| compound | symmetry | system | functional | volume [Å³/atom] | expt. |
|---|---|---|---|---|---|
| lead tin molybdenum oxide PbSnMoO6 | P3, #143 | - | r²SCAN | 15 | - |
| V2SiSe5 | Cm, #8 | - | r²SCAN+rVV10 | 22 | - |
| platinum dioxide (PtO2) | P-31m, #162 | - | r²SCAN | 11 | - |
| titanium silver germanide Ti3Ag2Ge3 | P1, #1 | - | r²SCAN | 17 | - |
| SrNi4B4 | P42/n | - | r²SCAN | 11 | - |
| hafnium niobium carbide HfNb2C3 | P6_3mc, #186 | without spin polarization | r²SCAN | 12 | - |
| Tl9InTe6 | I4/m | - | r²SCAN+rVV10 | 32 | - |
| Ni2TiSiO6 | P-1 | - | r²SCAN+U | 10 | - |
| sodium samarium bismuth oxide Na19Sm13Bi8O40 | P1, #1 | - | r²SCAN+rVV10 | 15 | - |
| Fr2SrCdAt6 | P21/c | - | r²SCAN+rVV10 | 49 | - |
| Ca4AuSb3 | C2/m | - | r²SCAN | 31 | - |
| NiCrO4 | Cmcm | - | r²SCAN | 11 | volume 11.57 Å³/atom (diffraction) |
| lanthanum magnesium telluride La2MgTe4 | I2_12_12_1, #24 | without spin polarization | r²SCAN+rVV10 | 32 | - |
| scandium zirconium tantalum nitride Sc2ZrTaN5 | P1, #1 | without spin polarization | r²SCAN | 12 | - |
| potassium strontium nickel oxide KSr2Ni2O6 | C2/c, #15 | - | r²SCAN+U | 13 | - |
| zirconium indium boride Zr2InB2 | P-6m2, #187 | - | r²SCAN | 15 | - |